AlInAsSb (Pmm2) | HSE (remark: without LO-TO splitting) | highest Γ-point phonon frequency 343 cm-1
Cu2Mg2Ca3P4 (P-3m1) | HSE (remark: without LO-TO splitting) | highest Γ-point phonon frequency 357 cm-1
Mo6Ta (R-3m) | r²SCAN (remark: without LO-TO splitting) | highest Γ-point phonon frequency 234 cm-1
BiKF4 (P4/mmm) | GGA-PBEsol (remark: without LO-TO splitting) | highest Γ-point phonon frequency 364 cm-1
Zn4MgSe5 (I-4m2) | r²SCAN (remark: without LO-TO splitting) | highest Γ-point phonon frequency 338 cm-1
tetragonal HfO2 | r²SCAN (remark: without LO-TO splitting) | highest Γ-point phonon frequency 676 cm-1 [measured: HfO2 (P21/c): highest zone-centre phonon 773 cm⁻¹ (Raman scattering)]
Ba4SeTe3 (Cmmm), +1.6% biaxial strain in the (001) plane | GGA-PBEsol (remark: without LO-TO splitting) | highest Γ-point phonon frequency 120 cm-1
MgCd5S2Te4 (P3m1), at 6 GPa | GGA-PBEsol (remark: without LO-TO splitting) | highest Γ-point phonon frequency 407 cm-1